Calculated properties

| Formula | Symmetry | Functional | Result | experimental value |
|---|---|---|---|---|
| RbInBr6 | P1 | r²SCAN+rVV10 | convex hull distance ΔE_hull 44 meV/atom; E_coh 2.54 eV/atom; density 3.97 g cm⁻³ | - |
| trigonal WMoS₄ | P-3m1 | HSE06 | calculated energy gap 1.34 eV | WMoS4 (alloy, P63/mmc): band gap = 1.4 eV (photoluminescence at ambient conditions) |
| orthorhombic Rb₂Te₂ | Pbam | r²SCAN+rVV10 | average volume per atom 38.6 A^3/atom | - |
| hexagonal La₂Cu₂GeSi | P-6m2 | r2SCAN | imaginary part of the interband dielectric function at 3 eV 12; imaginary part of the interband dielectric function at 5 eV 9.6 | - |
| NiOBr | P4/nmm | r²SCAN+U+rVV10 | mean Ni Bader volume 8.7 Å^3; mean O Bader volume 10.7 Å^3; mean Br Bader volume 25.5 Å^3 | - |
| monoclinic La₅O₄(SeO₃)₂Cl₃ | C2/m | r2SCAN | valence-band separation E_v1 − E_v2 0.06 eV | - |
| rhombohedral Cu₃Se₂ | R32 | r2SCAN | average volume per atom 16.8 A^3/atom | Cu3Se2 (P-421m): volume = 17.54 Å³/atom (diffraction) |
| orthorhombic TiCoCu | Cmcm | r2SCAN | color coordinate L* 82; CIELAB a* -2; b* coordinate in CIELAB colour space 2; colour coordinate C* (CIELAB) 2 | - |